crystal & symmetry & case & functional & remark & result & measured \\
\hline
PdPtTe2Se2 & P3m1 & neutral Se vacancy (next to 3 Pt), 24-atom cell & PBEsol & - & mean density of states in a window of roughly ±0.4 eV centred on E$_{F}$ 0.412 states/eV per atom & - \\
K2CdZnBi2 & P-6m2 & (11-20) surface, 7.2 Å film & PBE & doubtful: it includes the strain energy of another functional's geometry & surface formation energy 0.31 J m-2 & - \\
ordered Hg$_{0.5}$Zn$_{0.5}$Se$_{0.5}$Te$_{0.5}$(11$\bar{2}$0) & No. 160 & 6.5 Å thick film & PBEsol & - & EA 4.27 eV & - \\
ThSi$_{2}$ (thorium disilicide) & No. 141 & (110) surface, 5.8 Å thick film & r2SCAN & - & average nearest-neighbor distance ⟨d$_{NN}$⟩ 2.603 Å; distance between the top and bottom atomic planes of the slab 4.359 Å; smallest interatomic separation 2.337 Å & - \\
ordered CdSe$_{0.375}$S$_{0.125}$Te$_{0.5}$ & No. 156 & - & SevenNet-0 (machine-learned potential) & - & incompressibility 37 GPa & - \\
Re1 S4 Ta1 & No. 6 & - & PET-OMat-S+D3(BJ) (machine-learned potential) & - & volume 17.8 A^3/atom & - \\
WSiO4 & I-4m2 & Al substituting for W, 1 in 4 & r2SCAN & - & theoretical widest band gap in the vicinity of the Fermi level 1.996 eV; theoretical gap between the highest occupied and lowest unoccupied levels 1.004 eV & - \\
O6 Pb1 Sr1 Ti2 & No. 25 & N on the O site (site 4 of 4), x_N = 16.7% & HSEsol & - & theoretical gap between the highest occupied and lowest unoccupied levels 1.734 eV; total magnetization of the cell 0.999 μB; largest local magnetic moment (spin contribution) 0.559 μB & - \\
C1 Si3(11$\bar{2}$0) & No. 160 & 4.9 Å thick film & PBEsol & - & mean density of states in a window of roughly ±0.2 eV centred on E$_{F}$ 0.358 states/eV per atom & - \\
1T-hafnium disulfide & - & two-dimensional crystal, 3-layer stack & LDA & - & VBM depth below vacuum 6.46 eV & - \\
Mg1 O3 Zn2 & No. 186 & neutral missing Zn atom (site 1 of 2), 36-atom simulation cell & PBE+D3 & - & theoretical widest band gap in the vicinity of the Fermi level 1.440 eV; theoretical gap between the highest occupied and lowest unoccupied levels 0.000 eV & Mg1 O3 Zn2 (alloy, P63mc): band gap = 3.99 eV (film, optical transmission) \\
B2 N1 P1(11$\bar{2}$0) & No. 160 & 7.3 Å thick film & PBEsol & - & VBM depth below vacuum 5.02 eV & - \\
Se4 Sn1 Ta1 & No. 10 & two-dimensional crystal, 2-layer stack & rVV10 & doubtful: the cells may differ in a second way, such as a distortion that only some of them made, so their differences needn't come from the stated change & mean density of states in a window of roughly ±0.2 eV centred on E$_{F}$ 0.402 states/eV per atom & - \\
Lu1 Ni1 P1(110) & No. 216 & 6.1 Å thick film & PBEsol & - & work function φ 3.72 eV & - \\
C3 Si2 Sn1 & No. 44 & two-dimensional crystal, 1 layer thick & LDA & doubtful & work function φ 5.11 eV & - \\
CdI2-type tin diselenide & - & two-dimensional crystal, 1 layer thick & HSE06 & - & theoretical energy gap 1.42 eV & bulk SnSe2 (P-3m1): band gap = 1.2 eV (300 K, optical absorption) \\
As3 Ga2 In1 & No. 1 & neutral Ga self-interstitial, 24-atom supercell, referenced to the pure elements & PET-OMAD-S (machine-learned potential) & - & defect formation energy 1.85 eV & - \\
Fe1 Li1 P1 & No. 129 & Cr on the Fe site, x_Cr = 12.5% & LDA & - & mean density of states in a window of roughly ±0.4 eV centred on E$_{F}$ 0.588 states/eV per atom; near-E$_{F}$ spin polarization -13.06 %; total magnetization of the cell 1.857 μB; largest local magnetic moment (spin contribution) 0.722 μB & - \\
WS$_{2}$ (tungsten disulfide) & No. 194 & two-dimensional crystal, 3-layer stack & rev-vdW-DF2 & - & conduction-band effective mass 0.59 mₑ & - \\
ordered Sn$_{0.5}$Si$_{0.5}$O$_{2}$(110) & No. 141 & 9.3 Å thick film & PET-MAD-S 1.6 (machine-learned potential) & - & surface formation energy 1.26 J m-2 & - \\
hexagonal cadmium sulfide & - & Bi on the S site, 1/18 substitution & PBE0 & - & theoretical gap between the highest occupied and lowest unoccupied levels 1.210 eV; total magnetization of the cell 1 μB; largest local magnetic moment (spin contribution) 0.310 μB & - \\
Sn2Ge3Si3 & Cm & - & PBE & - & Voigt–Reuss–Hill shear modulus 33.20 GPa; polycrystalline Young's modulus (Hill) 83.31 GPa; isotropic Poisson ratio (VRH) 0.255; Vickers hardness (empirical model) 5.014 GPa & - \\
BiSb3Te6 & Cm & - & rev-vdW-DF2 & doubtful & mean density of states in a window of roughly ±0.2 eV centred on E$_{F}$ 0.057 states/eV per atom & - \\
EuO (europium monoxide) & No. 225 & - & HSE06 & - & net spin moment 3.50 μ_B/atom & saturation moment per atom = 3.4 μB (rock-salt) \\